Calculated properties

Compound	Symmetry	System	Functional	Remark	Result	measured
Zn₆Ru₂Cd₃Ca	R3m	-	PET-OMAD-S (machine-learned potential)	-	bulk elastic modulus 102 GPa	-
SnAu₂MgTe₄	I4̄	-	rev-vdW-DF2	-	computed energy gap 0.00 eV	-
ThLi₂Rb₂O₄	C2/m	-	mBEEF	-	computed energy gap 3.56 eV	-
Zn₃Mg₃S₂Se₄	Cm	-	hybrid DFT (HSE06)	-	a-axis length 14.97 Å; unit-cell edge length b 4.060 Å; c-axis length 9.633 Å; mass per unit volume 3.812 g/cm^3; mean distance to the closest neighbouring atom 2.431 Å; angle between the a and c axes of the conventional cell 105.1 deg	-
wurtzite indium arsenide	-	uniaxial [0001] strain of +1.6%	LAK	-	average volume per atom 30.3 Å3/atom	unstrained InAs (F-43m): volume = 27.79 Å³/atom (diffraction)
MgZn3S2Te2	C2	+1.6% uniaxial strain along [100], other dimensions held	PET-OMat-S (machine-learned potential)	without LO-TO splitting	ω_max(Γ) 326 cm-1	-
Mg₂Ca₂Sr₂SbAsP₂	Cm	-	DFT (LDA)	-	average volume per atom 25.2 Å3/atom	-
MgGa2Te4	I-4	-	DFT (r2SCAN)	-	direction-averaged hole mass mh (harmonic mean) 0.344 m_0	-
ZrMoSi2	P21/m	on the lattice of ZrTiSi2	DFT (r2SCAN)	-	near-Fermi-level density of states (DOS, window half-width ≈ 0.2 eV) 0.640 states/eV per atom	-
BiRu₂Mn	Fm3̄m	-	r2SCAN+rVV10	-	near-Fermi-level density of states (DOS, window half-width ≈ 0.2 eV) 0.663 states/eV per atom; average electron speed at the Fermi level 3.298 10⁵ m/s; near-EF spin polarization 81.92 %; highest spin moment of any atom 3.912 μ_B	-
CsHF	C2/m	+0.75% uniaxial strain along [100]	DFT (LDA)	doubtful: it relaxed to a cell whose proportions differ from the given one's by over 8%	computed smallest valence-to-conduction band gap at the same k-point 5.940 eV	-
nickel(II) oxide	R3̄m	under uniaxial strain of -2.25% in the [112̄0] direction, other dimensions fixed	DFT (r2SCAN)	-	magnetization M 0.00 μB/atom	-
ZnMgSiS₄	Imma	-	DFT (r2SCAN)	-	me* 0.22 m_0	-
AlInCu₂Te₄	I4̄2m	-	DFT-PBEsol	without LO-TO splitting	ω_max(Γ) 325 cm-1	-
SnCdSe₂	P4/mmm	-	WC	-	average volume per atom 24.7 Å3/atom	-
NiCaF₆	R3̄	-	DFT-PBEsol	-	lowest q = 0 optical phonon frequency ν_opt (minus sign if imaginary) 112.8 cm-1; orientationally averaged electronic relative permittivity εr,∞ 3.064; orientationally averaged refractive index in the long-wavelength limit 1.750	-